Q: What does PBE give for hafnium tin titanium oxide (HfSnTi$_{2}$O$_{8}$) (P2)?
A: The atomic volume is 13.0 A^3/atom.

Q: What does PBE give for PtGe (I-4m2)?
A: The atomic volume is 17.6 A^3/atom.
In the lab, PtGe (Pnma) shows a volume of 16.14 Å³/atom (diffraction).

Task: estimate the LDA result for Mg4SSeTe2 (P-42m) (-1% biaxial strain in the (001) plane).
Answer: atomic volume 27.4 A^3/atom

Task: estimate the AM05 result for ordered Hf$_{0.5}$Zr$_{0.5}$O$_{2}$ (P$\bar{4}$m2) (-1% strain applied along the [001] axis).
Answer: atomic volume 10.9 A^3/atom

Task: estimate the LDA result for rhombohedral aluminum carbide ((0001) plane strained biaxially by -1.5%).
Answer: atomic volume 10.8 A^3/atom
When unstrained Al4C3 (R-3m) is measured, the volume is 11.42 Å³/atom (diffraction).

Q: What does r2SCAN give for CrNiSe2 (P-3m1) (at 2.5 GPa)?
A: The atomic volume is 16.5 A^3/atom.

Task: estimate the PBE result for tantalum germanide (Ta$_{5}$Ge$_{3}$) (I4/mcm) ((001) plane strained biaxially by -0.75%).
Answer: atomic volume 16.7 A^3/atom

Q: What does PET-MAD-S 1.6 (machine-learned potential) give for Ge1 N8 Si2 Sn3 (Pm) ((001) plane strained biaxially by -1%)?
A: The atomic volume is 13.5 A^3/atom.

Task: estimate the PET-OMat-S (machine-learned potential) result for ordered In$_{0.8}$Al$_{0.2}$P (Imm2).
Answer: atomic volume 25.2 A^3/atom

Q: What does PET-OMat-S (machine-learned potential) give for B1 Ga1 P2 (P3m1) ((0001) plane strained biaxially by +0.8%)?
A: The atomic volume is 16.2 A^3/atom.

Q: What does PBEsol give for 2H-SiC (P63mc)?
A: The atomic volume is 10.4 A^3/atom.
When it is measured, the volume is 10.34 Å³/atom (diffraction).

Q: What does PET-MAD-S 1.6+D3(BJ) (machine-learned potential) give for ordered Sc$_{0.5}$In$_{0.5}$N (Cm)?
A: The atomic volume is 11.8 A^3/atom.

Task: estimate the PBEsol result for ordered Hf$_{0.5}$Ti$_{0.5}$Si$_{2}$ (P2/c).
Answer: atomic volume 14.8 A^3/atom

Q: What does PET-MAD-S 1.6 (machine-learned potential) give for cubic perovskite cesium tin fluoride?
A: The atomic volume is 21.1 A^3/atom.
In experiments on CsSnF3 (P21/c), the volume is 22.72 Å³/atom (296 K, diffraction).

Q: What does MACE-MPA-0 (machine-learned potential) give for lanthanum nickel tin oxide (La$_{2}$NiSnO$_{6}$) (P2$_{1}$/c)?
A: The atomic volume is 13.2 A^3/atom.

Q: What does MACE-MPA-0+D3(BJ) (machine-learned potential) give for Sr2ZrSnO6 (I4/m)?
A: The atomic volume is 13.8 A^3/atom.

Q: What does r2SCAN give for intermetallic ZrCu (Pm$\bar{3}$m)?
A: The atomic volume is 17.2 A^3/atom.

Task: estimate the PET-OMat-S (machine-learned potential) result for intermetallic Ru$_{2}$CoNiAl$_{4}$ (R$\bar{3}$m).
Answer: atomic volume 12.7 A^3/atom

Task: estimate the PBE result for Ca1 Ir1 O1 S2 (Cmcm) (P = 5 GPa).
Answer: atomic volume 15.7 A^3/atom

Q: What does LDA give for BiVO$_{4}$ (bismuth vanadate) (Cmmm)?
A: The atomic volume is 12.6 A^3/atom.
As measured, BiVO4 (Pbcn) has a volume of 13.51 Å³/atom (diffraction).

Q: What does PET-MAD-S 1.6 (machine-learned potential) give for yttrium aluminum nitride (Y$_{5}$Al$_{2}$N$_{7}$) (R$\bar{3}$m)?
A: The atomic volume is 12.8 A^3/atom.

Task: estimate the SevenNet-l3i5 (machine-learned potential) result for intermetallic MnFeNi$_{2}$ (Pmmm) ((001) plane strained biaxially by -1.2%).
Answer: atomic volume 11.1 A^3/atom

Q: What does PBE give for alpha-tin (Fd$\bar{3}$m) (+0.8% strain applied along the [001] axis)?
A: The atomic volume is 36.8 A^3/atom.
In experiments on unstrained Sn (Fd-3m), the volume is 34.19 Å³/atom (diffraction).

Task: estimate the PBE result for orthorhombic LaInO3 (Pnma) (+2% biaxial strain in the (001) plane).
Answer: atomic volume 14.8 A^3/atom
In the lab, unstrained LaInO3 (Pnma) shows a volume of 13.97 Å³/atom (295 K, diffraction).

Task: estimate the SevenNet-0 (machine-learned potential) result for titanium niobium vanadium oxide (Ti$_{2}$NbVO$_{8}$) (Pmmm) ((100) plane strained biaxially by -2%).
Answer: atomic volume 10.9 A^3/atom

Task: estimate the PBEsol result for intermetallic TaNbW$_{2}$Mo$_{2}$ (Amm2).
Answer: atomic volume 16.1 A^3/atom

Q: What does PBE give for Ga2 In6 S1 Te7 (Amm2) (-2% strain applied along the [100] axis)?
A: The atomic volume is 31.4 A^3/atom.

Task: estimate the optB88-vdW result for Ge2 O6 Sn1 (C2) (ordered, space group C2, 67% unlike pairs).
Answer: atomic volume 14.5 A^3/atom

Task: estimate the PBE+D3(BJ) result for aluminum gallium nitride (AlGa$_{2}$N$_{3}$) (P3m1).
Answer: atomic volume 10.6 A^3/atom

Task: estimate the PBE result for rocksalt ytterbium monoselenide.
Answer: atomic volume 25.2 A^3/atom
In the lab, it shows a volume of 26.09 Å³/atom (diffraction).

Q: What does GFN1-xTB (tight binding) give for Mo3 S6 Se2 Ta1 (Pm) ((001) plane strained biaxially by +1%)?
A: The atomic volume is 18.2 A^3/atom.

Q: What does PBEsol give for orthorhombic tridymite (silica) (C222$_{1}$)?
A: The atomic volume is 15.3 A^3/atom.
In the lab, SiO2 (C2221) shows a volume of 15.08 Å³/atom (diffraction).